- Pr2Ni7P4 (space group Pmn21): DFT (PBE) volume 14 Å³/atom; vs observed: volume 13.99 Å³/atom (diffraction)
- MgZn2O3 (space group No. 44), -0.8% biaxial strain in the (001) plane: rigid-ion Morse (force field) volume 12 Å³/atom
- GaB2As3 (space group No. 44), +1% biaxial strain in the (001) plane, other dimensions held: revPBE mean electron effective mass 0.29 m_e
- osmium sesquisilicide (space group No. 60), -1.5% biaxial strain in the (001) plane: DFT (PBEsol) longest distance from Os to its first shell of neighbours 2.991 Å, strain normal to the (001) plane 1.189 %
- neodymium cuprate (space group No. 139), +1.5% biaxial strain in the (001) plane: DFT (PBEsol) lattice constant a 3.950 Å, lattice constant c 11.64 Å, density 7.603 g/cm³, mean distance to the nearest neighbour 2.168 Å, shortest distance from Nd to its first shell of neighbours 2.312 Å, longest distance from Nd to its first shell of neighbours 2.612 Å; vs observed: unstrained Nd2CuO4 (I4/mmm): a = 3.94 Å; unstrained Nd2CuO4 (tetragonal, I4/mmm): density 7.3 g/cm³
- LiBSe2 (space group No. 156): DFT-LDA (remark: doubtful: the gap is so narrow that the bands may be crossed or inverted) calculated smallest direct gap 0.069 eV
- T1-phase NaNbO3 (space group Cmcm): DFT (PBE) volume 12 Å³/atom; vs observed: NaNbO3 (Pbcm): volume 11.92 Å³/atom (diffraction)
- NbPBr (space group No. 156), on the lattice of NbAsBr: LDA (VWN) density of states within about 0.2 eV of the Fermi level 1.029 states/eV per atom, mean Fermi velocity 2.519 10⁵ m/s
- ZrTaCu2 (space group No. 99), at 2 GPa: DFT (PBEsol) volume 15 Å³/atom
- TiAs (space group Fm-3m): DFT (PBEsol) formation energy -0.9 eV/atom; vs observed: TiAs (P63/mmc): formation enthalpy -149.7 kJ/mol, or -0.7758 eV/atom
- LiBiCl6 (space group No. 148): HSE06+D3(BJ) calculated band gap 1.8 eV
- La2AlLuO6 (space group No. 6): DFT (PBE) calculated band gap 3.8 eV